SnMg5Se4Te2 [P3m1] by PBEsol => CBM effective mass 0.86 m_e
Ca3In2As4 [C2/m] by HSE06 => formation energy per atom -0.86 eV/atom
NbPd2CoSi4 [Pm] by r2SCAN => mass density 7.051 g/cm^3, mean NN distance 2.361 Å, a-axis length 5.519 Å, lattice parameter b 3.643 Å, lattice constant c 5.683 Å, angle β between the conventional lattice vectors a and c 100.5 deg
TiTaIrNi5 [Pmm2], under biaxial strain of -1% in the (010) plane by PBEsol => E_strain 3.052 meV per atom, average in-plane stress (tensile positive) -4.125 GPa
Mg2ZnGeO4 [C2/m] by r2SCAN => calculated energy gap 2.36 eV
SrAuO2 [P4/mmm] by SevenNet-l3i5 (machine-learned potential) => bulk modulus B 102 GPa
TiSn3S8 [P3m1], uniaxial strain ε = +1% along [1-100] by HSE06+D3(BJ) => calculated lowest direct bandgap 1.438 eV
C28H22O2S4 [P21/c], under 4 GPa by r2SCAN+D3(BJ)-ATM => cell volume per atom 8.9 Å3/atom; vs experiment: C28H22O2S4 (P21/c) at ambient pressure: volume = 10.96 Å³/atom (173 K, diffraction)